| Compound | Symmetry | System | Method | Remark | Result | observed |
|---|---|---|---|---|---|---|
| monoclinic Ca2Ge3 | C2/m | - | r2SCAN | - | mean distance between the Ge site and its first-shell neighbors 2.506 Å | - |
| HfTaN | P4/nmm | - | PBEsol | - | calculated VBM–CBM gap 0.00 eV | - |
| Sn4S5 | I4/m | +1.2% biaxial strain in the (110) plane | PBEsol | - | DOS near EF (about ±0.2 eV) 0.432 states/eV per atom; E_strained − E_unstrained 1.930 meV/atom; mean in-plane stress (negative in compression) 1.075 GPa | - |
| tetragonal Mg3Y2Lu | P4/mmm | - | HSE06 | - | bulk modulus K 45 GPa | - |
| Hf2SnN | P63/mmc | on the lattice of Hf2GeN | r2SCAN | without LO-TO splitting | ω_max(Γ) 580 cm^-1 | - |
| Zr2VB4 | Immm | -2.4% biaxial strain in the (001) plane | PBEsol | - | DOS near EF (about ±0.2 eV) 0.404 states/eV per atom; E_strained − E_unstrained 16.00 meV/atom; mean in-plane stress (negative in compression) -9.742 GPa | - |
| Sr4N2HI | R-3m | - | HLE16 | - | mean electronic dielectric constant ε∞ 4.473; directionally averaged long-wavelength refractive index 2.115; ne − no -0.084 | - |
| γ-indium monoselenide | R3m | - | HSE06+D3(BJ) | - | calculated VBM–CBM gap 1.15 eV | band gap 1.35 eV (layered bulk crystal, polytype not specified, optical transmission) |
| monoclinic CdZn2SSe2 | Cm | +3% uniaxial deformation along [100], cell otherwise fixed | PET-OMAD-S (machine-learned potential) | - | E_strained − E_unstrained 6.799 meV/atom; uniaxial stress (tension positive) 3.087 GPa | - |
| orthorhombic Tl4O4ClFI2 | Fmm2 | - | rVV10 | - | ΔEf -0.84 eV/atom | - |
| orthorhombic Ta3Al5 | Fmm2 | - | r2SCAN | - | ΔEf -0.14 eV/atom | - |
| Pd4Al3 | Immm | - | PET-OMat-S (machine-learned potential) | - | lowest optical-branch frequency at the BZ center (negative for an imaginary mode) 56.48 cm^-1 | - |
| monoclinic BaYAuTe3 | P2_1/m | - | PBEsol | - | Hill-averaged shear modulus GH 17.34 GPa; aggregate Young's modulus Y (VRH) 45.02 GPa; ν (Hill average) 0.298; polycrystalline longitudinal sound velocity 2.927 km s⁻¹; polycrystalline transverse sound velocity 1.569 km s⁻¹ | - |
| PtPbF6 | R-3 | on the lattice of PdPbF6 | r2SCAN | - | static εr 9.1 | - |
| Hf3TiN4 | Cmmm | - | r2SCAN | - | total EPC strength λ 0.904; electronic MFP λe (T = 300 K) 3.471 nm | - |
| cubic CsVN2 | Fd-3m | - | PBEsol+SOC | - | ΔEf -0.86 eV/atom | - |
| monoclinic PbCd2ZnSe4 | Pm | - | HSE06 | - | calculated VBM–CBM gap 1.31 eV | - |
| rhombohedral perovskite BiAlO3 | - | - | r2SCAN+D3(BJ)-ATM | - | ΔEf -2.31 eV/atom | - |
| orthorhombic Ta2GeSi3 | Amm2 | - | r2SCAN | - | cell volume per atom 14.9 Å^3/atom | - |
| cubic cobalt triantimonide | Im-3 | external pressure of 1 GPa | PBEsol | - | calculated Eg^dir 0.303 eV | CoSb3 (skutterudite, Im-3) at ambient pressure: band gap 0.2 eV (approximate value) |
| trigonal Zr3S5Te | P3m1 | - | LDA | - | DOS near EF (about ±0.2 eV) 0.213 states/eV per atom | - |
| triclinic Mn2AsPSe8 | P-1 | - | r2SCAN+rVV10 | - | D_calc 5.383 g/cm³; average nearest-neighbor distance ⟨dNN⟩ 2.469 Å; unit cell dimension a 6.297 Å; lattice constant b 7.083 Å; unit-cell parameter c 7.130 Å; mean separation ⟨d⟩ between arsenic and its 6 closest neighbors 2.583 Å | - |
| cubic TaFeCoPb | F-43m | - | r2SCAN+rVV10 | - | cell volume per atom 14.9 Å^3/atom | - |
| hexagonal ScCuSi | P6_3/mmc | biaxial ε∥ = -1.6%, (0001) plane | HSE06 | - | lowest optical-branch frequency at the BZ center (negative for an imaginary mode) -144.8 cm^-1 | - |
| tetragonal Pb2GeS2Se | I4/mmm | - | PET-MAD-S 1.6 (machine-learned potential) | - | ΔEf -0.49 eV/atom | - |
| rhombohedral Sr3TaVO8 | R3m | - | r2SCAN | doubtful | electron effective mass 5.77 m₀ | - |
| orthorhombic Zn4S3Te | Amm2 | - | r2SCAN | - | ΔEf -0.83 eV/atom | - |
| cubic Ga3BN4 | P-43m | - | HSE06 | - | calculated VBM–CBM gap 3.87 eV | - |
| hexagonal Mg2Ga | P-62m | at the lattice parameters of Mg2Si | PBEsol+D3 | doubtful | DOS near EF (about ±0.2 eV) 0.509 states/eV per atom | - |
| cubic Al2RuPd | Fm-3m | - | r2SCAN | - | ΔEf -0.85 eV/atom | - |
| rhombohedral In7PAs6 | R3m | uniaxial strain ε = -1% along [11-20] | HSE06 | - | calculated VBM–CBM gap 0.45 eV | - |
| tetragonal BeZnGeTe4 | I-4 | - | r2SCAN | - | directionally averaged hole effective mass (harmonic mean) 0.229 m₀ | - |